Calculated properties

compound  space group  case  method  remark  result  experiment
Li2BaSe2  P-3m1, No. 164  -  r2SCAN meta-GGA  -  average volume per atom 25.7 Å3/atom  -
TiV3O9  C2/m, No. 12  -  HSE06 hybrid DFT  -  formation energy per atom -2.58 eV atom⁻¹  -
BaZnF4  Cmc21, No. 36  -  r2SCAN meta-GGA  -  compression modulus 62 GPa  -
Hg2GeSe4  I-4, No. 82  -  HSE06 hybrid DFT  -  computed band gap 1.24 eV  band gap = 1.17 eV (low-temperature tetragonal)
PdP2  C2/c, No. 15  -  r2SCAN meta-GGA  -  formation energy per atom -0.50 eV atom⁻¹  -
SrYScTe4  P2/m, No. 10  -  r2SCAN meta-GGA  -  compression modulus 34 GPa  -
ε-Fe5Al8  -  -  r2SCAN meta-GGA  -  energy of the lowest non-altermagnetic order relative to the lowest altermagnetic order -136.5 meV per magnetic atom  -
FeSbO2F2  C2/c  -  r2SCAN+U  -  elastic shear modulus 52 GPa; Young's modulus 125 GPa  -
Ga8BiAs7  F-43m, No. 216  -  r2SCAN+rVV10  with spin-orbit coupling  ΔE vs. competing phases 41 meV/atom  -
ZrTi2C2  R-3m, No. 166  -  r2SCAN meta-GGA  -  average volume per atom 13.4 Å3/atom  -
Ca4HgO5  C2/m  -  r2SCAN meta-GGA  -  net spin moment 0.00 μB per atom  -
BaLu2S4  Pnma, No. 62  (101)-oriented surface  r2SCAN meta-GGA  -  specific surface energy 0.79 J/m²  -
Sb2Se2S  Pnma  -  HSE06 hybrid DFT  -  computed minimum vertical gap between the valence and conduction bands 1.71 eV  Sb2Se2S (alloy, Pnma): band gap = 1.25 eV (nanostructure, optical absorption)
BaAlSi5O2N7  P1  -  derived from diffusion Monte Carlo on cohesion (with LDA's fixed nodes) and from the RPA on formation and cohesion (on r2SCAN's orbitals)  -  RPA underestimation of the cohesive energy 0.27 eV atom⁻¹  -
Sr2Ir3O8  R-3m, No. 166  -  r2SCAN meta-GGA  the magnetic order is undecided  net spin moment 0.07 μB per atom  -
Ti3AsN  Cmcm, No. 63  -  r2SCAN meta-GGA  -  elastic shear modulus 103 GPa; Young's modulus 262 GPa  -